Calculated properties

[optB88-vdW] Ba₂PtAl₂ (R3̄m): calculated band gap = 0.00 eV
[mBEEF] Nb₃Au₂ (I4/mmm), under biaxial strain of -2.4% in the (001) plane: cell volume per atom = 16.8 A^3/atom; vs lab value: unstrained Nb3Au2 (I4/mmm): volume = 17.34 Å³/atom (diffraction)
[HSE] pyrite-type MgO₂, [001] axis strained uniaxially by +1.5% (remark: without LO-TO splitting): top zone-centre optical mode = 977 cm-1
[r2SCAN+rVV10] HfCo₂In (Fm3̄m): formation energy = -0.29 eV/atom
[LDA] Ti₂TaAl₅ (Pmmm): cell volume per atom = 15.3 A^3/atom
[r²SCAN] Mg₂SeTe (I4̄2d), under biaxial strain of -1.2% in the (001) plane: out-of-plane strain normal to (001) = 1.583 %
[MS0] SrRhCl6 (R-3m): net magnetization = 0.12 μ_B/atom
[PET-OMat-S (machine-learned potential)] K₂Mg₂AsBi (P4mm): formation energy = -0.54 eV/atom